First-principles data

## Hg3CdS4 in I-42m, no. 121
AFQMC on cohesion (with the RPA's size correction) results
AFQMC atomization energy per atom: 2.23 eV per atom
correlation fraction of the cohesive energy (E_coh^corr/E_coh): 54 %

## MgSn(BO3)2 in R-3, no. 148
r2SCAN results
volume: 9.6 Å^3/atom
expt.: volume = 9.55 Å³/atom (diffraction)

## InSbSe (001) in Pnma, no. 62
r²SCAN+rVV10 results
IP: 5.33 eV

## Ta6Fe16Ge7 in Fm-3m, no. 225
r2SCAN results
formation energy: -0.08 eV per atom

## MgCoGa (011) in Imma, no. 74
r2SCAN results
surface energy γ: 1.26 J/m2

## O3-Na3Ni2SbO6
r²SCAN+U results
volume: 10.8 Å^3/atom

## ScNi4Sn in F-43m, no. 216
the RPA on formation and cohesion (on r²SCAN's orbitals) results
remark: from white Sn
formation energy in the random phase approximation: -0.41 eV per atom

## Zr3RhO in Cmcm, no. 63
r2SCAN results
formation energy: -1.55 eV per atom

## CoAl2O4 in Fd-3m
HSE06 results
volume: 9.5 Å^3/atom

## Ti3Zn2Ga in P4/mmm, no. 123
r2SCAN results
volume: 15.4 Å^3/atom

## Pb2ZrTiO6 (PZT 50/50) in P4mm, no. 99
r2SCAN results
net magnetic moment μ: 0.00 μ_B/atom

## quadruple perovskite SrCu3Sn4O12
r²SCAN+U results
D_calc: 6.88 g/cm³
energy relative to competing phases: 10 meV/atom

## RbNa2P (011) in Pmmn, no. 59
r²SCAN+rVV10 results
IP: 2.29 eV

## Sr3B2S6 in C2/c, no. 15
diffusion Monte Carlo on cohesion (with LDA's fixed nodes, against r²SCAN+rVV10) results
cohesive energy correction ΔE_coh from diffusion quantum Monte Carlo: -0.16 eV per atom

## RbMgCl3 in P63/mmc
r²SCAN+U results
volume: 26.7 Å^3/atom

## Cr6O11 in P-1, no. 2
r²SCAN+U+rVV10 results
D_calc: 4.98 g/cm³
energy relative to competing phases: 14 meV/atom
density of states at the Fermi level: 0.27 per eV per atom

## Mg4ZnSe5 in R3m, (11-23) surface
r2SCAN results
surface energy γ: 0.63 J/m2

## Ga2SiSe in I-42d
r2SCAN results
D_calc: 4.42 g/cm³
energy relative to competing phases: 37 meV/atom
cohesive energy per atom: 3.53 eV per atom

## In7Te (911) in Cmmm, no. 65
r²SCAN+rVV10 results
remark: perhaps lowered by a distortion
surface energy γ: 0.39 J/m2

## Cu2TeS in Pca21, no. 29
HSE06 results
computed VBM–CBM gap: 0.55 eV

## SrCaMgP2 in Cmc21, (010) surface
r²SCAN+rVV10 results
surface energy γ: 1.05 J/m2

## Mo2Ni3Si in P63/mmc, no. 194
r2SCAN results
remark: the magnetic order is undecided
net magnetic moment μ: 0.00 μ_B/atom

## Y2(SeO3)2(SeO4) in C2/c, no. 15
GW (G0W0 from r²SCAN) results
computed VBM–CBM gap: 6.26 eV

## clinobarylite (BaBe2Si2O7), (010) surface plane
r2SCAN results
surface energy γ: 0.89 J/m2